{"compound": "In₄GaAlP₆", "space_group": "Cm", "system": "-3% uniaxial deformation along [100]", "method": "PBEsol", "directionally averaged hole effective mass (harmonic mean) [m_0]": 0.209, "strain-induced change in total energy [meV per atom]": 4.596, "uniaxial stress σ (positive in tension) [GPa]": -1.955}
{"compound": "Hf3Ti4N7", "space_group": "R-3m", "system": "-0.8% biaxial strain in the (0001) plane", "method": "PET-MAD-S 1.6 (machine-learned potential)", "strain-induced change in total energy [meV per atom]": 1.681, "mean biaxial stress (tension positive) [GPa]": -3.242}
{"compound": "In₃B₅N₈", "space_group": "P3m1", "method": "PBE+D3(BJ)", "V/N [Å³/atom]": 11.4}
{"compound": "CdSiN2", "space_group": "P3m1", "system": "on the lattice of ZnSiN2", "method": "PET-OMAD-S (machine-learned potential)", "bulk modulus [GPa]": 280}
{"compound": "Zn2SSe", "space_group": "P-4m2", "system": "-2.4% biaxial strain in the (001) plane, other dimensions held", "method": "PBEsol", "mean nearest-neighbour distance [Å]": 2.322, "smallest first-neighbour distance of selenium [Å]": 2.388, "longest Se–neighbour distance in the first coordination sphere [Å]": 2.388}
{"compound": "Li₂N₂S₃O₃", "space_group": "C2", "method": "LDA", "remark": "doubtful: the gap is so narrow that the bands may be inverted", "directionally averaged hole effective mass (harmonic mean) [m_0]": 1.743}
{"compound": "CoNiAl2", "space_group": "P2/m", "system": "+1.5% biaxial strain in the (010) plane, other dimensions held", "method": "PBEsol", "mean nearest-neighbour distance [Å]": 2.507, "smallest first-neighbour distance of aluminum [Å]": 2.507, "longest Al–neighbour distance in the first coordination sphere [Å]": 2.721}
{"compound": "HfTiCN", "space_group": "P4/mmm", "method": "PET-OMAD-S (machine-learned potential)", "C44 [GPa]": 141.9, "Poisson's ratio (Hill)": 0.218, "longitudinal sound velocity v_l (polycrystalline) [km s⁻¹]": 7.076, "v_t (polycrystal) [km s⁻¹]": 4.250, "Debye temperature Θ_D from the average sound velocity [K]": 634.4, "experiment": "HfTiCN (alloy, Fm-3m): Poisson's ratio 0.21 (sound velocity)"}
{"compound": "ZrS2", "space_group": "I41/amd", "method": "PBE+D2", "remark": "doubtful: it includes the strain energy of another functional's geometry", "energy per atom referenced to the Fm3̄m structure [meV per atom]": -188.3}
{"compound": "GeSi₅", "space_group": "P3m1", "system": "ε = +2% along [0001], all other strain components zero", "method": "PBE", "directionally averaged hole effective mass (harmonic mean) [m_0]": 0.190, "strain-induced change in total energy [meV per atom]": 4.554, "uniaxial stress σ (positive in tension) [GPa]": 3.489}
{"compound": "WTaSe₃Te", "space_group": "P3m1", "method": "PBE+D3(BJ)", "V/N [Å³/atom]": 21.6}
{"compound": "TiO2", "space_group": "P3221", "system": "on the lattice of GeO2", "method": "PBE", "minimum optical phonon frequency ω_min at the Γ point (imaginary modes negative) [cm⁻¹]": 114.3}
{"compound": "LiBa₃VO₆", "space_group": "R3̄c", "method": "r2SCAN", "max. atomic spin moment m_s [Bohr magnetons]": 0.000}
{"compound": "SbOBr", "system": "atomically thin sheet", "method": "r2SCAN", "E_vac − E_VBM [eV]": 6.73}
{"compound": "ordered Sn₀.₁₂₅Ge₀.₁₂₅Si₀.₇₅", "space_group": "P4̄2m", "system": "under 1.5 GPa pressure", "method": "GFN1-xTB (tight binding)", "V/N [Å³/atom]": 22.9}
{"compound": "GeSiCSn", "space_group": "Pmm2", "method": "RPBE", "V/N [Å³/atom]": 19.6}